Calculated properties

Crystal & Space group & System & experimental value & Theory & Remark & Calculated minimum direct band gap [eV] \\
\hline
InGa2As3 & P3m1 & (11-20) surface, 6.3 Å film & - & GGA-PBE & - & 0.782 \\
GaAl$_{2}$Sb$_{3}$ (11$\bar{2}$0) & P3m1, no. 156 & 6.6-Å-thick slab & - & PBE+D3 & doubtful: the gap is so narrow that the bands may be crossed or inverted & 0.382 \\
MgZnTe$_{2}$ (11$\bar{2}$0) & R3m, no. 160 & 11.0-Å-thick slab & - & HSE06@PBE & - & 2.744 \\
PdSeS (010) & Pca2$_{1}$, no. 29 & 17.6-Å-thick slab & bulk PdSeS (alloy, Pbca): band gap 0.65 eV & HSE & - & 0.779 \\